Calculated properties

ordered In₀.₅Ga₀.₅Te (space group I4/mcm) | PBEsol | formation enthalpy -0.3 eV per atom
WTa₁₈Ge₁₁ (space group C2) | r2SCAN | volume 17 Å³/atom
Pt₇SnS₈O₃₂ (space group P1̄) | HSE06 | formation enthalpy -1.0 eV per atom
PdMgY₄ (space group F4̄3m) | r2SCAN | calculated density 4.82 g/cm3 | E_compound − E_competing phases -11 meV per atom | cohesive energy Ec 4.08 eV per atom | density of states at the Fermi level 1.03 per eV per atom
PdNi₃Si₄ (space group P2₁/m) | r2SCAN | net magnetic moment μ 0.0 Bohr magnetons per atom
In₂Ag₂Se₃S (space group C2) | QSGW with the vertex | QP energy gap at the vertex-corrected QSGW level 1.49 eV | minimum vertical gap Eg,dir at the vertex-corrected QSGW level 1.49 eV
murdochite-type MnMg₆O₈ | r²SCAN+U+rVV10 | formation enthalpy -2.9 eV per atom
Nb₂S (space group P4/nmm), (001) surface | r2SCAN | surface energy per unit area 0.1 J/m2
stannite GaZn₂CuSe₄ (space group I4̄2m), gap: HSE06, wavelength: 589, thickness: 500 | r2SCAN | theoretical EP at the smallest direct gap 2.34 eV
LiIn (space group Fd-3m) | PBEsol | volume 19 Å³/atom; vs observed: volume 19.53 Å³/atom (diffraction)
Al₈In₃CoSb₁₂ (space group P1), (101) surface | r²SCAN+rVV10 | surface energy per unit area 0.7 J/m2
GaRe₈Ce₈Ca₇H₄₈ (space group Imm2) | r²SCAN+U | volume 11 Å³/atom
Zr₅CrBa₂₄O₃₆ (space group P1̄), (111) surface | r2SCAN (remark: may be polar) | surface energy per unit area 0.7 J/m2
GdFeO3-type VYO₃ | r²SCAN+U | formation enthalpy -3.3 eV per atom
Pd₄Mg₃Si (space group I4/mmm) | r²SCAN+rVV10 | volume 15 Å³/atom
Mg₂GeO₄ (space group Fd3̄m) | r2SCAN | O vacancy formation energy E_vac at the surface 3.00 eV
Hf3ZrO8 (space group P-1) | G0W0@r²SCAN | offset of the lowest direct bandgap above the fundamental bandgap in one-shot GW before excitonic corrections 0.07 eV
HgCu₂GeTeS₃ (space group Cm) | HSE06+D3 | theoretical band gap 1.0 eV
Ni₈Co₃SnP₈O₃₂ (space group P1) | r²SCAN+U (remark: the magnetic order is undecided) | highest magnetic moment on any atom 2.63 μB | saturation magnetization 0.10 T | energy change from FM to the most stable non-FM ordering -4 meV per magnetic atom
Y₄As₃ (space group I4̄3d) | r2SCAN | compression modulus 70 GPa
Sn2(BF4)F3 (space group P21/c) | HSE06 | theoretical band gap 5.6 eV
Ti2FeSi2 (space group C2/m) | r2SCAN | formation enthalpy -0.6 eV per atom
ZrFe4Al8 (space group I4/mmm) | r2SCAN | calculated density 4.81 g/cm3 | E_compound − E_competing phases -30 meV per atom | cohesive energy Ec 4.46 eV per atom | density of states at the Fermi level 0.42 per eV per atom
Ti₃Ge (space group I4̄), (110) surface | r2SCAN (remark: on (110), with the saddle 0.28 eV below the gas) | ΔE‡_diss from H₂(g) (r²SCAN) 0 eV
Ga₃Fe₅Ge₂ (space group C2/m), (201) surface | r2SCAN | surface energy per unit area 1.0 J/m2
InNdCa (space group P6₃/mmc) | r2SCAN | compression modulus 43 GPa
Hf₃Si (space group P4₂/n), (201) surface | r2SCAN | surface energy per unit area 2.2 J/m2
CdMg₂O₃ (space group P3̄m1), Va(O)×, O-rich regime | r2SCAN | formation energy E_f 4.4 eV
Pd5ZnS (space group P4/mmm) | r2SCAN | modulus of rigidity 51 GPa | modulus of elasticity in tension 138 GPa
SnSr₂O₄ (space group Cmce) | HSE06 | net magnetic moment μ 0.0 Bohr magnetons per atom
CuMgInTe3 (space group I-42d), (110) surface | r2SCAN | E_vac − E_VBM 5.1 eV
Be₃As₂ (space group Ia3̄) | r²SCAN+rVV10 | modulus of rigidity 65 GPa | modulus of elasticity in tension 155 GPa